Calculated properties

orthorhombic MnAl$_{6}$, Si$_\text{Al}$ defect (site 2 of 3), dopant: Si, 8.33% / LDA / density of states within about 0.4 eV of the Fermi level: 0.349 states/eV per atom
titanium disilicide (P3$_{2}$12, trigonal), Li$_\text{Si}$ defect, 1/18 substitution / r2SCAN / density of states within about 0.4 eV of the Fermi level: 0.458 states/eV per atom
CaAu$_{5}$Ga (I$\bar{4}$m2, tetragonal) / revTPSS / density of states within about 0.4 eV of the Fermi level: 0.352 states/eV per atom
PtPd6Au2 (C2/m), neutral Au vacancy, 36-atom cell / HSE06 / density of states within about 0.4 eV of the Fermi level: 1.030 states/eV per atom
SrPdNiZn (R3m, rhombohedral), neutral Pd$_\text{Ni}$ defect, 32 atoms per supercell / r2SCAN / density of states within about 0.4 eV of the Fermi level: 0.465 states/eV per atom
ThHg3 (P63/mmc), Au substituting for Hg, 1 in 18 / r2SCAN / density of states within about 0.4 eV of the Fermi level: 0.593 states/eV per atom
Ba2CuZnO4 (P4/mmm), Al substituting for Cu, 1 in 4 / r2SCAN / density of states within about 0.4 eV of the Fermi level: 0.139 states/eV per atom
FeCo7 (Fm-3m) / TM / density of states within about 0.4 eV of the Fermi level: 0.878 states/eV per atom / spin polarisation near the Fermi level: -64.36 % / largest spin moment on one atom: 2.643 μB
A15 trichromium silicide, Co$_\text{Cr}$ defect, 1/24 substitution / HLE17 / density of states within about 0.4 eV of the Fermi level: 0.871 states/eV per atom
Ir$_{7}$Zn (Fm$\bar{3}$m, cubic), neutral V$_\text{Ir}$ defect (next to 10 Ir and 2 Zn), 32 atoms per supercell / HSE06 / density of states within about 0.4 eV of the Fermi level: 0.575 states/eV per atom
Mn2FeSi (I4/mmm), neutral Fe vacancy, 32-atom cell / r2SCAN / density of states within about 0.4 eV of the Fermi level: 0.752 states/eV per atom / spin polarisation near the Fermi level: -19.30 % / largest spin moment on one atom: 3.404 μB
CoIn$_{8}$ (P31m, trigonal), Pb$_\text{In}$ defect (next to 9 In), 1/24 substitution / vdW-DF-cx / density of states within about 0.4 eV of the Fermi level: 0.511 states/eV per atom
Ru$_{2}$PtGa$_{4}$ (I4/mmm, tetragonal), Cu$_\text{Pt}$ defect, 1/4 substitution / PBEsol / density of states within about 0.4 eV of the Fermi level: 0.394 states/eV per atom
Hf2TiTe6 (P-31m) / r2SCAN-L / density of states within about 0.4 eV of the Fermi level: 0.422 states/eV per atom
La$_{2}$Ni$_{3}$IrSn$_{4}$ (C222, orthorhombic), Pb$_\text{Sn}$ defect (site 2 of 3), 1/12 substitution / HSE12s / density of states within about 0.4 eV of the Fermi level: 0.503 states/eV per atom
Au$_{3}$Mg$_{2}$Cu$_{2}$ (I4mm, tetragonal) / HSE06 / density of states within about 0.4 eV of the Fermi level: 0.263 states/eV per atom
TiAl (Pmma), Mo substituting for Ti (next to 6 Al and 6 Ti), 1 in 16 / r2SCAN+rVV10 / density of states within about 0.4 eV of the Fermi level: 0.885 states/eV per atom
MgPt$_{5}$Pd$_{2}$ (C2/m, monoclinic) / r2SCAN / density of states within about 0.4 eV of the Fermi level: 0.919 states/eV per atom
indium(I) selenide (C2/m, monoclinic) / OFR2 / density of states within about 0.4 eV of the Fermi level: 0.188 states/eV per atom
Sr$_{2}$Pd$_{4}$Sn$_{3}$As (P$\bar{4}$m2, tetragonal), Au$_\text{Pd}$ defect (site 3 of 3), 1/16 substitution / r2SCAN / density of states within about 0.4 eV of the Fermi level: 0.450 states/eV per atom
SrCr$_{2}$As$_{2}$ (I4/mmm, tetragonal) / AM05 (remark: not the ground state) / density of states within about 0.4 eV of the Fermi level: 0.841 states/eV per atom / spin polarisation near the Fermi level: 5.73 % / largest spin moment on one atom: 1.936 μB [experiment: ordered moment = 1.9 μB (polycrystal, for Cr, 12 K, neutron powder diffraction)]
FeIr$_{6}$Pt (P4/mmm, tetragonal), neutral V$_\text{Pt}$ defect, 32 atoms per supercell / LDA / density of states within about 0.4 eV of the Fermi level: 1.206 states/eV per atom / spin polarisation near the Fermi level: 11.36 % / largest spin moment on one atom: 2.211 μB
La3CoAl3Sn2 (P31m), neutral Sn vacancy, 27-atom cell / PBEsol / density of states within about 0.4 eV of the Fermi level: 0.624 states/eV per atom
CaRh$_{3}$GaGe (P$\bar{6}$m2, hexagonal), neutral V$_\text{Ca}$ defect, 36 atoms per supercell / vdW-DF-C09 / density of states within about 0.4 eV of the Fermi level: 0.535 states/eV per atom
Hf3ZrO (Pm-3m), N substituting for O, 12.5% N / r2SCAN / density of states within about 0.4 eV of the Fermi level: 0.690 states/eV per atom
Ag$_{3}$Te (C2/m, monoclinic), neutral Te$_\text{i}$ defect, 32 atoms per supercell / PBEsol / density of states within about 0.4 eV of the Fermi level: 0.279 states/eV per atom
Mg$_{10}$LaPd$_{2}$ (P$\bar{1}$, triclinic) / r2SCAN / density of states within about 0.4 eV of the Fermi level: 0.489 states/eV per atom
PtNi$_{4}$ (I4/m, tetragonal) / SOGGA11 / density of states within about 0.4 eV of the Fermi level: 1.603 states/eV per atom / spin polarisation near the Fermi level: -50.06 % / largest spin moment on one atom: 0.640 μB
Ag2PdSn (P-6m2), Cd substituting for Pd, 1 in 9 / PBEsol (remark: doubtful) / density of states within about 0.4 eV of the Fermi level: 0.458 states/eV per atom
Ba6RhSb2 (P31m), neutral Ba vacancy (11-fold site), 27-atom cell / vdW-DF3-opt1 (remark: doubtful: a label or description may not fit the structure that was computed) / density of states within about 0.4 eV of the Fermi level: 0.768 states/eV per atom
VNi$_{2}$Si$_{3}$ (R3m, rhombohedral) / HSE06 / density of states within about 0.4 eV of the Fermi level: 0.325 states/eV per atom
YPt2Ge (P63/mmc) / r2SCAN / density of states within about 0.4 eV of the Fermi level: 0.366 states/eV per atom